First-principles data

When WSiC2 (P63mc) is calculated with PET-MAD-S 1.6 (machine-learned potential), the volume is 11.4 Å³ per atom.

In experiments on SiO2 (P3221), the volume is 12.54 Å³/atom (diffraction). When alpha-quartz SiO2 is calculated with Vashishta (force field), the volume is 12.6 Å³ per atom.

We ran MACE-MPA-0+D3(BJ) (machine-learned potential) on W2Se3S (Cm) and found that its volume is 19.8 Å³ per atom.

We ran EAM (force field) on TaW3Ag (Cm) and found that its volume is 16.9 Å³ per atom.

When cubic Mg2Ge is calculated with PET-OMAD-S (machine-learned potential), the volume is 21.4 Å³ per atom.

When Bi2Sb2SeSTe4 (Cm) is calculated with PBE+D3(BJ), the volume is 30.1 Å³ per atom.

When AlSb (F-43m) is measured, the volume is 28.86 Å³/atom (diffraction). When AlSb (F-43m) is calculated with PBE+D4, the volume is 29.2 Å³ per atom.

When CuInF4 (C2/m) is calculated with PET-MAD-S 1.6 (machine-learned potential), the volume is 14.1 Å³ per atom.

We ran SevenNet-l3i5 (machine-learned potential) on InGaPSb (Pmm2) and found that its volume is 28.0 Å³ per atom.

When Ge (Fd-3m) is measured, the volume is 22.64 Å³/atom (298 K, diffraction). We ran GGA-PBE on diamond-cubic Ge and found that its volume is 24.0 Å³ per atom.

We ran GGA-PBEsol on 211 MAX phase Zr2AlC and found that its volume is 17.0 Å³ per atom.

We ran GGA-PBEsol on In2Al5AsSb3P3 (Cm) and found that its volume is 25.4 Å³ per atom.